- Mn2Fe5Co in #107: r²SCAN (remark: doubtful) elastic constant C44 81.98 GPa, Poisson's ratio (Hill average) 0.356, longitudinal speed of sound in a polycrystal 5.318 km/s, transverse speed of sound in a polycrystal 2.515 km/s, elastic Debye temperature 364.9 K
- Ga3AlP2Sb2 in R3m: SevenNet-0 (machine-learned potential) elastic constant C44 12.54 GPa, Poisson's ratio (Hill average) 0.340, Vickers hardness (empirical estimate) 2.546 GPa, longitudinal speed of sound in a polycrystal 3.942 km/s, transverse speed of sound in a polycrystal 1.940 km/s, elastic Debye temperature 221.5 K
- Ta3Nb4Rh in #123: PET-OMat-S (machine-learned potential) elastic constant C44 30.36 GPa, Poisson's ratio (Hill average) 0.412, longitudinal speed of sound in a polycrystal 4.427 km/s, transverse speed of sound in a polycrystal 1.712 km/s, elastic Debye temperature 221.4 K
- Co4Pd3Ni3 in #156: SevenNet-l3i5 (machine-learned potential) elastic constant C44 44.47 GPa, Poisson's ratio (Hill average) 0.355
- Zr2V3Ir in #166: PBEsol elastic constant C44 78.19 GPa, Poisson's ratio (Hill average) 0.337
- ordered W0.5Mo0.5Pt2 in #123: PET-OMAD-S (machine-learned potential) elastic constant C44 111.7 GPa, Poisson's ratio (Hill average) 0.324, longitudinal speed of sound in a polycrystal 4.615 km/s, transverse speed of sound in a polycrystal 2.356 km/s, elastic Debye temperature 318.5 K
- Ti3VCN3 in #160: PET-OMAD-S (machine-learned potential) elastic constant C44 186.9 GPa, Poisson's ratio (Hill average) 0.253, longitudinal speed of sound in a polycrystal 9.395 km/s, transverse speed of sound in a polycrystal 5.402 km/s, elastic Debye temperature 853.0 K
- CdHg4SSe4 in #119: PET-OMat-S (machine-learned potential) elastic constant C44 22.13 GPa, Poisson's ratio (Hill average) 0.345, longitudinal speed of sound in a polycrystal 2.998 km/s, transverse speed of sound in a polycrystal 1.459 km/s, elastic Debye temperature 157.3 K
- HgZn3S3Se in #160: Stillinger-Weber (force field) elastic constant C44 23.78 GPa, Poisson's ratio (Hill average) 0.347, longitudinal speed of sound in a polycrystal 4.683 km/s, transverse speed of sound in a polycrystal 2.265 km/s, elastic Debye temperature 271.4 K
- In4GaTe3Se2 in #166: PBEsol elastic constant C44 22.91 GPa, Poisson's ratio (Hill average) 0.337, longitudinal speed of sound in a polycrystal 3.429 km/s, transverse speed of sound in a polycrystal 1.702 km/s, elastic Debye temperature 191.2 K
- Ti3Ir2Zn3 in #189: MACE-MPA-0 (machine-learned potential) elastic constant C44 53.44 GPa, Poisson's ratio (Hill average) 0.330, longitudinal speed of sound in a polycrystal 4.230 km/s, transverse speed of sound in a polycrystal 2.130 km/s, elastic Debye temperature 284.2 K
- Sc6CuTe2 in #189: MACE-MPA-0 (machine-learned potential) elastic constant C44 48.74 GPa, Poisson's ratio (Hill average) 0.283, longitudinal speed of sound in a polycrystal 4.778 km/s, transverse speed of sound in a polycrystal 2.628 km/s, elastic Debye temperature 310.7 K
- ZrNiCuAl in P-6m2: EAM (force field) elastic constant C44 29.34 GPa, Poisson's ratio (Hill average) 0.392, longitudinal speed of sound in a polycrystal 4.650 km/s, transverse speed of sound in a polycrystal 1.962 km/s, elastic Debye temperature 264.9 K
- CsCa2O6I in #146: r²SCAN elastic constant C44 26.20 GPa, Poisson's ratio (Hill average) 0.321, longitudinal speed of sound in a polycrystal 5.047 km/s, transverse speed of sound in a polycrystal 2.590 km/s, elastic Debye temperature 341.7 K
- Cu4GaTe5 in #160: PET-OMAD-S (machine-learned potential) elastic constant C44 6.26 GPa, Poisson's ratio (Hill average) 0.430, longitudinal speed of sound in a polycrystal 3.308 km/s, transverse speed of sound in a polycrystal 1.159 km/s, elastic Debye temperature 133.3 K
- Ni2CuAl2 in #160: EAM (force field) (remark: doubtful: it relaxed to a cell whose proportions differ from the given one's by over 8%) elastic constant C44 23.36 GPa, Poisson's ratio (Hill average) 0.327, longitudinal speed of sound in a polycrystal 4.158 km/s, transverse speed of sound in a polycrystal 2.109 km/s, elastic Debye temperature 296.4 K
- Ti2Cu3Al in #194: MACE-MPA-0 (machine-learned potential) elastic constant C44 48.22 GPa, Poisson's ratio (Hill average) 0.306, longitudinal speed of sound in a polycrystal 5.869 km/s, transverse speed of sound in a polycrystal 3.104 km/s, elastic Debye temperature 426.6 K
- LaAg3Zn2 in P63/mmc: PET-OMAD-S (machine-learned potential) elastic constant C44 23.04 GPa, Poisson's ratio (Hill average) 0.398, longitudinal speed of sound in a polycrystal 3.393 km/s, transverse speed of sound in a polycrystal 1.398 km/s, elastic Debye temperature 175.1 K
- tetragonal KN3 in #140: PBEsol elastic constant C44 9.87 GPa, Poisson's ratio (Hill average) 0.259, longitudinal speed of sound in a polycrystal 4.404 km/s, transverse speed of sound in a polycrystal 2.512 km/s, elastic Debye temperature 328.6 K; vs experiment: C44 8.8 GPa (ultrasonic)
- Zr4CoAg in P4/mcc: PBEsol elastic constant C44 28.48 GPa, Poisson's ratio (Hill average) 0.424, longitudinal speed of sound in a polycrystal 4.324 km/s, transverse speed of sound in a polycrystal 1.575 km/s, elastic Debye temperature 198.9 K
- PdAu2Sn3 in R-3c: SevenNet-l3i5 (machine-learned potential) elastic constant C44 19.61 GPa, Poisson's ratio (Hill average) 0.395
- IrCo4 in I4/m: PET-OMat-S (machine-learned potential) elastic constant C44 139.6 GPa, Poisson's ratio (Hill average) 0.212, longitudinal speed of sound in a polycrystal 4.659 km/s, transverse speed of sound in a polycrystal 2.816 km/s, elastic Debye temperature 408.5 K
- LiYS2 in #141: PBEsol elastic constant C44 31.48 GPa, Poisson's ratio (Hill average) 0.233, longitudinal speed of sound in a polycrystal 5.753 km/s, transverse speed of sound in a polycrystal 3.394 km/s, elastic Debye temperature 413.8 K
- SrMgPt2Zn in I-4m2: PET-MAD-S 1.6 (machine-learned potential) elastic constant C44 33.18 GPa, Poisson's ratio (Hill average) 0.332, longitudinal speed of sound in a polycrystal 3.646 km/s, transverse speed of sound in a polycrystal 1.827 km/s, elastic Debye temperature 222.9 K